Calculated properties

DFT (PBEsol) gives CrNaSe₂ [R-3m] (+1.5% uniaxial deformation along [1-100]) a net spin moment of 0.8 μB per atom. Experiment gives unstrained CrNaSe2 (R-3m) a saturation moment per atom of 0.75 μB (single crystal, in a saturating field, 2 K, SQUID magnetometry).
DFT (PBE) predicts that CoNi₆V₆ [R-3m] has a net spin moment of 0.2 μB per atom.
PBE+U predicts that Zn4FeGaO7 [P63/mmc] has a net spin moment of 0.4 μB per atom.
DFT (PBE) predicts that Fe2Ni2N [P4/mmm] (-1.2% biaxial strain in the (001) plane) has a net spin moment of 1.3 μB per atom.
DFT-LDA gives Fe3AlH [Pm-3m] (-1.6% uniaxial strain along [110]) a net spin moment of 1.2 μB per atom.
DFT (PBEsol) predicts that Fe₂NiPd [P4/mmm] (+1.5% equibiaxial strain in (001)) has a net spin moment of 1.6 μB per atom.
DFT (PBE) gives Co₃Fe₇Y [R-3c] a net spin moment of 2.0 μB per atom.
DFT (r2SCAN) predicts that Re2SeTe3 [P3m1] has a net spin moment of 0.3 μB per atom.
RPBE predicts that Ag₃CdNiSe₄ [P-43m] (ferromagnetically ordered) has a net spin moment of 0.2 μB per atom.
DFT (PBE) gives BaLa2V5 [P63/mmc] a net spin moment of 0.0 μB per atom.
AM05 predicts that N₂VW [P4/mmm] (remark: doubtful) has a net spin moment of 0.1 μB per atom.
BLYP predicts that B27 iron monoboride (-1.6% equibiaxial strain in (001)) has a net spin moment of 0.6 μB per atom. When unstrained FeB (FeB type, Pnma) is measured, the saturation moment per atom is 0.56 μB (bulk magnetic measurements).